How well do first-principles methods describe Cs3GaAs2 (P21/c)?

Volume. Experiment gives 40.30 Å³/atom (diffraction). Calculations give 39.32 Å³/atom with r2SCAN+rVV10.